Computed values

| formula | symmetry | system | method | result | expt. |
|---|---|---|---|---|---|
| Cs2Ba2SbP | Cmm2 | - | r2SCAN+rVV10 | magnetic moment 0.00 μB/atom | - |
| WRuP | Pnma | - | r2SCAN | magnetic moment 0.00 μB/atom | - |
| Ti3Zr | P6/mmm, hexagonal | - | r2SCAN | formation energy 0.03 eV/atom | - |
| Au5PdSc4 | P4/mmm, tetragonal | - | r2SCAN | volume 18.5 Å³/atom | - |
| ScRuSb | P42/mmc | - | r2SCAN | shear modulus 64 GPa; Young's modulus 163 GPa | - |
| Sr4Fe4O11 | Cmmm | double counting: following, bands: pbesol, kelvin: 600, wavelength: 633 | PBEsol+DMFT at 600 K with no U on the anions | gap of the paramagnet in DMFT's optics 0.3 eV; reflectance at 633 nm by DMFT 20 %; absorption coefficient at 633 nm by DMFT 14.8 per μm; photon energy at which an insulator's absorption reaches 5 per μm by DMFT 0.7 eV; solar absorptance of a 200 nm film by DMFT 89 % | - |
| La2Zn17 | R-3m, rhombohedral | - | r2SCAN | volume 16.3 Å³/atom | volume = 16.89 Å³/atom (diffraction) |
| galena (PbS) | Fm-3m | - | r2SCAN+rVV10 | theoretical band gap 0.59 eV | band gap = 0.41 eV (cubic, 298 K) |
| trirutile O6Ta2V | - | - | r2SCAN | magnetic moment 0.00 μB/atom | - |
| BHf2Te MAX phase | - | spin-orbit: if heavy | Ziman's formula (on r2SCAN's electron-phonon coupling, with PBEsol's spin-orbit correction) | rise of the phonon-limited resistivity with temperature at 300 K in r2SCAN, with any correction for spin-orbit coupling 0.397 % per K | - |
| CaHf3S6 | C2/m, monoclinic | - | r2SCAN+rVV10 | bulk modulus 57 GPa | - |
| BBe2CuS4 | I-4, tetragonal | temperature: 300 | HSE06 | lattice thermal conductivity in its best direction at 300 K by the Boltzmann equation in HSE06 23.80 W/(m K); mean lattice thermal conductivity with one isotope of each element at 300 K by the Boltzmann equation in HSE06 23.35 W/(m K); share of the heat-carrying phonons' scattering that is by four-phonon collisions at 300 K by the Boltzmann equation in HSE06 6.3 %; free path beyond which half of the heat is carried at 300 K by the Boltzmann equation in HSE06 481.2 nm; lattice thermal conductivity along a at 300 K by the Boltzmann equation in HSE06 23.80 W/(m K); lattice thermal conductivity along b at 300 K by the Boltzmann equation in HSE06 23.80 W/(m K) | - |
| SbSe | P-3m1 | - | vdW-DF-cx | formation energy -0.21 eV/atom | - |
| Hf6N6O6W | R-3, rhombohedral | - | r2SCAN | volume 11.6 Å³/atom | - |
| GdMoO6Ti | P21/c, monoclinic | - | derived from displacements and Berry phases for the dielectric response (r2SCAN+U) | mean frequency of the polar vibrations 174 cm⁻¹ | - |
| TlBiHf2(BO3)4 | R-3 | - | r2SCAN | density 6.54 g/cm³; energy above competing phases 35 meV/atom; cohesive energy 6.45 eV/atom | - |
| Cu3TaTe4 (copper tantalum telluride) | P-43m, cubic | - | MPB, on r2SCAN with the gap of HSE06 | least pitch of two waveguides at 1310 nm 1029 nm | - |
| CuISeTe | P21/c, monoclinic | temperature: 600, bands: hse06, carriers: holes, doping: 19 | perturbation theory (r2SCAN) | electronic permittivity, as AMSET was given it 9.9 | - |
| RbS2Ta | P63/mmc, hexagonal | wavelength: 850, thickness: 1500, diameter: 20, bias: 2, gap: HSE06, bands: hse06 | a photodiode's simulation (drift-diffusion, with HSE06's gap and carriers and r2SCAN+rVV10's spectrum) | photodiode bandwidth 5.50 GHz; quantum efficiency at 850 nm 100 %; bandwidth-efficiency product 5.50 GHz; saturation current density 316.9 A/cm² | - |
| As8HgMg11 | C2, monoclinic | temperature: 300 | Boltzmann equation in r2SCAN+rVV10 | mean lattice thermal conductivity at 300 K by the Boltzmann equation in r2SCAN 1.08 W/(m K); mean width of the phonons, as a share of their frequency, in r2SCAN with dispersion forces at 300 K 2.2 % | - |
| STeZr | C2/m, monoclinic | - | r2SCAN+rVV10 | formation energy -1.43 eV/atom | - |
| AuCo2CuO4 | P-6m2, hexagonal | - | r2SCAN+U | formation energy -0.96 eV/atom | - |
| Cr3MoO6 | R3 | - | HSE06 | theoretical least direct gap 3.08 eV | - |
| Sc3MoN4 | P2/c | gap: HSE06, wavelength: 589, thickness: 500 | r2SCAN with independent particles and HSE06's gap, at long wavelengths | long-wave refractive index by independent particles 3.92; long-wave birefringence by independent particles 0.528 | - |